Calculated properties

[r²SCAN] beta-Mg2Si, (110) face, thickness t = 6.7 Å (remark: doubtful: the gap is so narrow that the bands may be crossed or inverted): calculated minimum direct band gap = 0.170 eV [expt.: bulk Mg2Si (Fm-3m): smallest direct gap 2.17 eV]
[HSE06@PBE] ordered HfS0.5Se1.5 (space group Pm), atomically thin sheet, 2L: calculated minimum direct band gap = 1.491 eV [expt.: bulk HfS0.5Se1.5 (alloy, P-3m1): band gap 1.35 eV (300 K, optical absorption edge)]
[HSE06@PBE] rubidium lutetium selenide (RbLuSe2) (space group R-3m), (11-20) face, thickness t = 8.3 Å: calculated minimum direct band gap = 3.021 eV
[HSE06] cubic KBH4 (space group F-43m), (110) surface, 9.4 Å film: calculated minimum direct band gap = 6.440 eV
[HSE06@PBE] rutile MgF2 (space group P4_2/mnm), (001) face, thickness t = 4.6 Å: calculated minimum direct band gap = 7.785 eV [expt.: bulk MgF2 (P42/mnm): band gap 12.2 eV]
[HSEsol] Bi3SbTe6 (space group Cm), sheet, 1 layer: calculated minimum direct band gap = 1.523 eV
[HSEsol] Ba2OS (space group R-3m), (11-20) face, thickness t = 8.3 Å: calculated minimum direct band gap = 3.130 eV
[HSE06@PBE] InGaN2 (space group P3m1): calculated minimum direct band gap = 1.358 eV [expt.: In0.5Ga0.5N (alloy, wurtzite, P63mc): band gap 1.75 eV (film, 295 K, optical absorption)]
[LDA] A-type Y2O3 (space group P-3m1), (0001) surface, 17.4 Å film: calculated minimum direct band gap = 4.136 eV [expt.: bulk Y2O3 (Ia-3): band gap 5.6 eV (approximate value)]
[r2SCAN+D3(BJ)] ordered Sn0.75Ge0.25Se2 (space group P-3m1), atomically thin sheet, 1-layer-thick film: calculated minimum direct band gap = 0.755 eV
[PBE0@PBE] orthorhombic MgSiN2 (space group Pna2_1), (010) face, thickness t = 6.5 Å: calculated minimum direct band gap = 5.068 eV [expt.: MgSiN2 (Pna21): smallest direct gap 6.35 eV (film, optical transmittance)]
[HSEsol] bulk Janus 3R-MoSSe: calculated minimum direct band gap = 2.156 eV
[HSE06@PBE] Ga3In3S2Se4 (space group Cm): calculated minimum direct band gap = 1.450 eV
[vdW-DF-cx] N-melilite La2Si3N4O3, (100) face, thickness t = 3.9 Å: calculated minimum direct band gap = 2.831 eV
[WC] Ge2SiH, atomically thin sheet, outermost H replaced by F: calculated minimum direct band gap = 0.637 eV
[PBEsol] TiGeO4 (space group Pmn2_1), (100) face, thickness t = 7.3 Å: calculated minimum direct band gap = 1.637 eV